First-principles data

[r2SCAN] monoclinic Li2Al4NbVN8 (P21): formation energy = -1.32 eV/atom
[r²SCAN+U] h-GdFeO3: formation energy = -2.76 eV/atom; vs expt.: GdFeO3 (Pnma): formation enthalpy = -1370 kJ/mol (compiled experimental thermochemistry)
[r²SCAN+rVV10] tetragonal Cs3Bi2Sb5 (P41): formation energy = -0.36 eV/atom
[r2SCAN] cubic Tb3Cu3Sb4 (I-43d): formation energy = -0.86 eV/atom